DFT results

InGaTe2 [R3m]
functional: PET-MAD-S 1.6+D3(BJ) (machine-learned potential)
K0: 25 GPa

Bi3SbTe6 [R3m], -1% biaxial strain in the (0001) plane
functional: r2SCAN+D3(BJ)
relative change in the (0001) interplanar spacing: 1.155 %

SiGe3O8 [C2], -0.8% (010) biaxial strain
functional: GGA-PBE
hole effective mass mh* harmonically averaged over directions: 2.891 m_e
E_strained − E_unstrained: 0.419 meV atom⁻¹
average in-plane normal stress (+ tensile, − compressive): -0.372 GPa

BaCaPb2O6 [P4/mmm]
functional: LDA
remark: doubtful
DOS near EF (about ±0.2 eV): 0.069 states/eV per atom

TaMo3 [Immm]
functional: SevenNet-l3i5 (machine-learned potential)
volume: 16.4 Å³ per atom

AgBF4 [Cmcm]
functional: r²SCAN
volume: 13.4 Å³ per atom
experiment: AgBF4 (Pnma): volume = 12.09 Å³/atom (diffraction)

ZrN [P63/mmc], +2.25% (10-10) biaxial strain
functional: rev-vdW-DF2
remark: doubtful
average electron speed at the Fermi level: 4.465 10⁵ m/s

wurtzite ZnTe, external pressure of 2 GPa
functional: HSE
calculated lowest direct bandgap: 2.476 eV
experiment: ZnTe (P63mc): band gap = 2.3 eV (nanostructure, micro-photoluminescence of single nanowires at room temperature)

ZnB4Ge [Pmmm]
functional: GGA-PBEsol
enthalpy of formation: 0.42 eV per atom

L12 PdCu3
functional: GGA-PBE
volume: 12.8 Å³ per atom
experiment: volume = 12.56 Å³/atom (diffraction)

Zn8S5Se3 [P3m1]
functional: GGA-PBEsol
lowest zone-centre optic mode frequency (negative when imaginary): 28.43 cm⁻¹
average electronic part of the relative permittivity: 6.552
n_avg (long-wavelength limit, mean over directions): 2.560

TaRuCN [R3m]
functional: WC
remark: doubtful: the gap is so narrow that the bands may be inverted
CBM effective mass: 0.56 m_e